Computed values

Al1 Bi2 H2 In1 Rb2 in Pm / MACE-MPA-0 (machine-learned potential) / volume: 30.5 Å³/atom
CdCl<sub>2</sub> (cadmium chloride) in Fdd2 / PET-MAD-S 1.6 (machine-learned potential) (remark: doubtful: it relaxed to a cell whose proportions differ from the given one's by over 8%) / volume: 29.3 Å³/atom; vs measured: CdCl2 (R-3m): volume = 24.94 Å³/atom (diffraction)
FrAt in Pm-3m / PBEsol / volume: 51.0 Å³/atom
Br2 Pb2 Se1 in R-3m / rev-vdW-DF2 (remark: doubtful: it relaxed to a cell whose proportions differ from the given one's by over 8%) / volume: 32.9 Å³/atom